Compound & Space group & Case & Theory & Result & experimental value \\
\hline
Fe2Ni2Ir & C2 & - & r²SCAN & ρ_calc 11.64 g/cm3; decomposition energy (negative if stable) 37 meV/atom; cohesive energy of the solid 5.27 eV atom⁻¹; total density of states (TDOS) at EF 0.50 per eV per atom & - \\
ZrNbFe4Sn2 & P4/mmm & double counting: fixed, bands: r2scan, kelvin: 600 & r²SCAN+DMFT at 600 K with a fixed double counting & magnetic-ion character at the poorer band edge in DMFT, set to 0 if gapless or if a wide band determines the gap 0.00 % & - \\
FeO & P42/mmc & - & r²SCAN+U & incompressibility 143 GPa & FeO (NaCl type, Fm-3m): bulk modulus 153 GPa \\
TlCu2Se2 & I4/mmm & - & r²SCAN+rVV10 & formation enthalpy -0.31 eV atom⁻¹ & formation enthalpy -118.6 kJ/mol (298 K, EMF of cells with a Cu+ solid electrolyte) \\